Simulation summary

Compound; Space group; System; Functional; Computed band gap [eV]; lab value
WS2; P63/mmc; -2.4% biaxial strain in the (0001) plane; GW (G0W0@LDA); 1.42; unstrained WS2 (layer-type, P63/mmc): band gap = 1.35 eV
Cd2Hg3Se2Te3; Cm; -; r²SCAN+rVV10; 0.00; -
InGa3Se2S2; P3m1; +3% uniaxial strain along [1-100]; LDA+SOC; 0.46; -
In2Ga2SSe3; -; sheet; r²SCAN; 1.98; -
NaScSTe; R3m; R3m order with 50% unlike pairs; PBE; 0.53; -
γ-silicon nitride; Fd-3m; -; LAK; 4.47; band gap = 4.8 eV (c (cubic))
orthorhombic tridymite (silicon dioxide); C2221; +0.75% uniaxial strain along [100]; PBEsol+D3; 5.99; unstrained SiO2 (α-quartz, P3121): band gap = 8.9 eV
Pt5TlPb intermetallic; P4/mmm; -; BLYP; 0.00; -
rutile (titania); -; at 12 GPa; LDA; 1.82; TiO2 (rutile, P42/mnm) at ambient pressure: band gap = 3.05 eV
Sn3GeSi2N8; Pm; -1.5% uniaxial strain along [010]; HSE06@PBE; 2.26; -
tetragonal bismuthyl chloride; P4/nmm; -; RPBE+D3; 2.63; band gap = 3.3 eV (matlockite, indirect, approximate)
MgZn2S2Se; P3m1; -; PBEsol; 1.73; -
Cs2FCl; P4/mbm; -; HSE06@PBE; 6.27; -
sodium barium bismuth oxide NaBa3BiO6; R-3c; +2% uniaxial strain along [1-100]; LDA; 2.02; -
hexagonal GST-225; -; -; HSE06; 0.50; optical gap = 0.5 eV (hexagonal)
aluminum zirconium carbide Al4ZrC4; P-3m1; at 4 GPa; PBE; 0.00; -
magnesium tin nitride (MgSnN2); P-6m2; -; HSE06+D3(BJ); 0.00; MgSnN2 (alloy, Fm-3m): band gap = 2.3 eV
lithium bismuth vanadium oxide Li2BiVO6; R3; -; PBEsol; 1.10; -
rutile-type nickel difluoride; -; -; PBE+U; 4.93; band gap = 9.0 eV
GeTaCSn; P3m1; at 3 GPa; PBEsol; 0.00; -
AlBNSb; R3m; -; vdW-DF-C09; 0.00; -
TiSn2 intermetallic; I4/mcm; -; PBEsol; 0.00; -
orthorhombic lithium magnesium nitride; -; -1.5% biaxial strain in the (100) plane; r²SCAN; 2.87; unstrained LiMgN (alloy, Fm-3m): band gap = 3.2 eV (photoacoustic spectroscopy)
bismuth antimonate (BiSbO4); P21/c; -4.5% biaxial strain in the (001) plane, other dimensions held; PBEsol; 1.52; -
MgCrPBr; Pmm2; -; PBEsol; 0.00; -
RhCuAl4; P4/mmm; at 12 GPa; SCAN; 0.00; -
lithium zinc oxide LiZn2O3; C2/c; -1.6% uniaxial strain along [010]; PBEsol; 0.00; -
InTaN2O; C2/m; -; HSE06@PBE; 1.82; -
MgCd2STe2; Imm2; +3% biaxial strain in the (100) plane; PBE; 0.54; -
scandium gallium oxide Sc3GaO6; R3; -; LDA; 4.10; -
ScAlN2; P3m1; on the lattice of InAlN2; LDA; 2.81; -
orthorhombic potassium niobium oxide; -; +1% uniaxial strain along [100]; HSE06@PBE; 3.94; -